Computed values

[PBE] Hf2Ti2NbN5 in Cm, #8 (remark: doubtful: it includes the strain energy of another functional's geometry): formation energy per atom = -1.6 eV per atom
[SevenNet-0 (machine-learned potential)] Mg2Cd3S4Se in R3m, #160: formation energy per atom = -0.9 eV per atom
[PET-OMat-S (machine-learned potential)] TiCrN in Cmmm: formation energy per atom = -0.9 eV per atom
[r2SCAN] Hf2CN in P4/mmm: formation energy per atom = -1.6 eV per atom
[AM05] HfSnZr2Te8, sheet: formation energy per atom = -0.6 eV per atom
[PBE] WTaCo6 in P-6m2, #187: formation energy per atom = -0.1 eV per atom
[PBEsol] MgCd2ZnO4 in P3m1, #156: formation energy per atom = -1.5 eV per atom
[revTPSS] CoAg in Cmmm, #65 (remark: doubtful: it includes the strain energy of another functional's geometry): formation energy per atom = 0.5 eV per atom
[PBE+D3(BJ)] Al6N3PAs2 in Cm, #8 (remark: doubtful: it includes the strain energy of another functional's geometry): formation energy per atom = -0.7 eV per atom
[SevenNet-l3i5 (machine-learned potential)] ReSSe in P-6m2, #187 (remark: doubtful: it includes the strain energy of another functional's geometry): formation energy per atom = -0.2 eV per atom
[LAK] eta-Ta2N3 in Pnma (remark: doubtful: it includes the strain energy of another functional's geometry): formation energy per atom = -1.2 eV per atom
[SCAN] rock-salt ZrC in Fm-3m, #225 (remark: doubtful: it includes the strain energy of another functional's geometry): formation energy per atom = -1.1 eV per atom; vs experiment: formation enthalpy = -44.1 kcal/mol, or -0.956 eV/atom (298 K)
[rev-vdW-DF2] WPtSe2Te2 in P2/m, #10: formation energy per atom = -0.1 eV per atom
[PBEsol+D3] willemite-II Si3N4: formation energy per atom = -1.4 eV per atom; vs experiment: Si3N4 (P63): formation enthalpy = -828 kJ/mol (powder, 298.15 K, fluorine combustion calorimetry)
[rSCAN] Ag3CuSn2 in Immm, #71 (remark: doubtful: it includes the strain energy of another functional's geometry): formation energy per atom = 0.1 eV per atom
[PET-MAD-S 1.6 (machine-learned potential)] Bi2CuSn in Pm, #6: formation energy per atom = 0.2 eV per atom
[PBE] Cd8SSeTe6 in Pmm2, #25: formation energy per atom = -0.5 eV per atom
[PBE] HfZrCoP in Pm: formation energy per atom = -0.9 eV per atom
[PBE] Nb4CrGe in P4/mcc, #124: formation energy per atom = -0.1 eV per atom
[PBEsol] wurtzite AlN in P63mc, #186: formation energy per atom = -1.5 eV per atom; vs experiment: formation enthalpy = -76.1 kcal/mol (298 K, dissociation pressure)
[vdW-DF] MoReS4 in P-6m2, #187: formation energy per atom = -0.8 eV per atom
[LAK] CoPtCu in I4mm, #107 (remark: doubtful: it includes the strain energy of another functional's geometry): formation energy per atom = -0.1 eV per atom
[PET-OMat-S (machine-learned potential)] NbP in P63/mmc, #194, starting prototype: NiAs: formation energy per atom = -0.9 eV per atom
[PBEsol] T2-phase NaNbO3: formation energy per atom = -2.6 eV per atom; vs experiment: NaNbO3 (Pbcm): formation enthalpy = -1315.9 kJ/mol (298 K)